RuCo5 (P2/m, #10), +0.5% uniaxial strain along [010] by DFT-PBE -> N(E) within ~0.2 eV of EF 1.413 states/eV per atom, spin polarization near the Fermi level -44.07 %, maximum site-projected spin moment 1.742 μB, E_strained − E_unstrained 0.245 meV per atom, uniaxial stress σ (positive in tension) 1.332 GPa
CoZnO3 (R-3, #148), +1% uniaxial strain along [0001], other dimensions held by MACE-MPA-0 (machine-learned potential) -> E_strained − E_unstrained 0.654 meV per atom, uniaxial stress σ (positive in tension) 2.132 GPa
CrSe2 (P-3m1, #164) by rev-vdW-DF2 -> a-axis length 3.486 Å, cell length c 5.640 Å, volumetric mass density 5.873 g/cm3, ⟨dNN⟩ 2.479 Å, closest interatomic contact involving chromium 2.479 Å; vs observed: a = 3.399, c = 5.915 Å (octahedral coordination)
ScGe2SbS5, two-dimensional (2D) nanosheet by DFT-PBEsol (remark: doubtful) -> VBM depth below vacuum 6.41 eV
BeCd4Se2Te3 (Cm, #8), -1% uniaxial strain along [001] by DFT-PBEsol -> average volume per atom 28.7 Å^3/atom
face-centered cubic Pd by WC -> N(E) within ~0.2 eV of EF 2.128 states/eV per atom, average Fermi velocity 2.973 10⁵ m/s
BaCaSn2O6 (P4/mmm, #123) by DFT-r2SCAN (remark: doubtful: it includes the strain energy of another functional's geometry) -> formation energy -2.45 eV per atom
ordered Si0.5Ge0.5 (P3m1, #156) by DFT (LDA) -> Voigt–Reuss–Hill shear modulus 58.00 GPa, Young's modulus (Voigt–Reuss–Hill average) 142.0 GPa, elastic modulus C11 171.1 GPa, elastic modulus C12 49.23 GPa, elastic modulus C13 37.52 GPa
ScGeSe2I (I-4m2, #119), -1.6% biaxial strain in the (001) plane by SevenNet-l3i5 (machine-learned potential) -> E_strained − E_unstrained 3.223 meV per atom, direction-averaged in-plane stress σip (positive for tension) -1.051 GPa
eta-Fe5Si3, -3.6% biaxial strain in the (0001) plane by PET-OMat-S (machine-learned potential) -> E_strained − E_unstrained 36.87 meV per atom, direction-averaged in-plane stress σip (positive for tension) -14.91 GPa
MgSiO3 (C2/m, #12), +0.75% uniaxial strain along [010] by SevenNet-0 (machine-learned potential) -> average volume per atom 10.4 Å^3/atom; vs observed: unstrained MgSiO3 (Pbca): volume = 10.42 Å³/atom (diffraction)
AgSrAs (P42/mmc, #131) by DFT-PBEsol (remark: without LO-TO splitting) -> maximum zone-center phonon frequency (no LO-TO splitting) 307 cm^-1